Simulation summary

When Y₃CuSnS₇ (P6₃) is calculated with DFT (PBEsol), the cell volume per atom is 20.5 Å3/atom. We ran rev-vdW-DF2 on In₂Al₂PBi₃ (P3m1) and found that its cell volume per atom is 32.4 Å3/atom. When magnesium germanium nitride (I4̄2d) is calculated with PET-OMat-S (machine-learned potential), the cell volume per atom is 12.1 Å3/atom. When layered perovskite strontium orthotitanate (biaxially strained by +0.5% in the (110) plane) is calculated with r2SCAN meta-GGA, the cell volume per atom is 13.8 Å3/atom. In experiments on unstrained Sr2TiO4 (I4/mmm), the volume is 13.58 Å³/atom (diffraction). We ran DFT-LDA on 1T-vanadium diselenide (remark: doubtful) and found that its cell volume per atom is 18.3 Å3/atom. We ran MACE-MPA-0 (machine-learned potential) on Cu₂SO (Fmmm) and found that its cell volume per atom is 14.0 Å3/atom. We ran mBEEF on germanium dioxide (Pa3̄) and found that its cell volume per atom is 8.6 Å3/atom. When GeO2 (P42/mnm) is measured, the volume is 9.22 Å³/atom (diffraction). We ran PET-OMAD-S (machine-learned potential) on tantalum pentoxide (Pmmn) (uniaxially strained by +1.5% along [010]) (remark: doubtful) and found that its cell volume per atom is 13.9 Å3/atom. In the lab, unstrained Ta2O5 (Pmmm) shows a volume of 12.73 Å³/atom (diffraction). We ran DFT (PBEsol) on Ca₂Mg₃Pd₂ (C2/m) (biaxially strained by -1% in the (001) plane) and found that its cell volume per atom is 22.0 Å3/atom. When Hf₂N₂S (Immm) is calculated with MACE-MPA-0 (machine-learned potential), the cell volume per atom is 16.8 Å3/atom. When aluminum monoxycarbide (I4̄2d) is calculated with r2SCAN meta-GGA, the cell volume per atom is 11.1 Å3/atom. We ran r2SCAN meta-GGA on Ca₂Rh₃As (R3̄m) and found that its cell volume per atom is 17.5 Å3/atom.